{"formula": "PbZnS2", "sg": "P3m1", "xc": "PET-MAD-S 1.6 (machine-learned potential)", "c11 [GPa]": 73.73, "c12 [GPa]": 33.15, "c13 [GPa]": 21.28, "c33 [GPa]": 53.35, "c44 [GPa]": -30.03}
{"formula": "MnAs2O6", "sg": "P-31m", "xc": "DFT (LDA)", "magnetic moment per atom [μ_B/atom]": 0.56}
{"formula": "ordered MgSe0.75S0.25", "sg": "P-43m", "xc": "GAM", "V/N [Å³/atom]": 26.3}
{"formula": "beta-GaS", "xc": "r2SCAN+D4", "electron effective mass [m0]": 0.48}
{"formula": "UO2Br", "sg": "Cmcm", "case": "+1.6% uniaxial strain along [100]", "xc": "MACE-MPA-0+D3(BJ) (machine-learned potential)", "strain energy [meV/atom]": 5.274, "uniaxial stress (+ tensile, − compressive) [GPa]": 5.073}
{"formula": "RuP4", "sg": "C2221", "case": "using the FeP4 cell parameters", "xc": "BLYP", "orientationally averaged effective hole mass (harmonic average) [m0]": 0.382}
{"formula": "Hg2Cd2S3Te", "sg": "Cm", "xc": "DFT (LDA)", "remark": "doubtful: it includes the strain energy of another functional's geometry", "formation energy per atom [eV per atom]": -0.38}
{"formula": "Al4CO4", "sg": "Cmc21", "case": "ε_biax = -1% in the (001) plane", "xc": "LAK", "V/N [Å³/atom]": 12.3, "experimental value": "unstrained Al4CO4 (Cmc21): volume 12.46 Å³/atom (diffraction)"}
{"formula": "AgGe2As3", "sg": "Imm2", "xc": "DFT (r2SCAN)", "V/N [Å³/atom]": 23.9}
{"formula": "LiAgIn2Se4", "sg": "I-4", "xc": "DFT (PBEsol)", "electron effective mass [m0]": 0.11}
{"formula": "LaNiO6I", "sg": "P312", "xc": "hybrid DFT (HSE06)", "formation energy per atom [eV per atom]": -1.59}
{"formula": "SrCoZnGa2", "sg": "P4/mmm", "xc": "TM", "V/N [Å³/atom]": 19.3}
{"formula": "C8H10N2O3", "sg": "Cc", "xc": "rVV10", "V/N [Å³/atom]": 9.2, "experimental value": "volume 10.17 Å³/atom (223 K, diffraction)"}
{"formula": "C8H6O2", "sg": "P21/c", "xc": "evGW@r2SCAN", "calculated lowest direct bandgap [eV]": 5.754}
{"formula": "PtAs", "sg": "P63/mmc", "xc": "PET-OMat-S (machine-learned potential)", "c44 [GPa]": 4.42, "Poisson's ratio from the Hill-averaged bulk and shear moduli": 0.445}
{"formula": "TbAgS2", "sg": "R-3m", "xc": "hybrid DFT (HSE06)", "magnetic moment per atom [μ_B/atom]": 1.50}
{"formula": "MgV2B6", "sg": "P6/mmm", "xc": "DFT (LDA)", "formation energy per atom [eV per atom]": -0.57}
{"formula": "Sr2CaMgCu4Sb4", "sg": "C2/m", "case": "ε_biax = +0.5% in the (001) plane", "xc": "hybrid DFT (HSE06)", "calculated E_g [eV]": 0.00}
{"formula": "Fe3Co4Si", "sg": "I4/mmm", "xc": "DFT (r2SCAN)", "density of states within about 0.4 eV of the Fermi energy [states/eV per atom]": 0.387, "spin polarisation near the Fermi level [%]": -27.42, "highest spin moment of any atom [Bohr magnetons]": 3.086, "energy per atom referenced to the P4/mmm atomic arrangement [meV/atom]": 13.88}
{"formula": "ScInSe2", "sg": "P-3m1", "xc": "DFT (PBEsol)", "remark": "without LO-TO splitting", "highest-frequency Γ mode without LO–TO splitting [cm-1]": 274}
{"formula": "ScPt2Hg", "sg": "P4/mmm", "xc": "DFT (r2SCAN)", "B_0 [GPa]": 164}
{"formula": "Ti2InTe4", "sg": "P2/m", "xc": "hybrid DFT (HSE06)", "B_0 [GPa]": 28}
{"formula": "Nb2P3", "sg": "Cmcm", "xc": "PET-MAD-S 1.6 (machine-learned potential)", "B_0 [GPa]": 148}
{"formula": "WTi2IrO8", "sg": "Cmm2", "case": "uniaxial strain ε = -0.75% along [001]", "xc": "DFT (r2SCAN)", "density of states within about 0.4 eV of the Fermi energy [states/eV per atom]": 0.202, "strain energy [meV/atom]": 0.535, "uniaxial stress (+ tensile, − compressive) [GPa]": -1.976}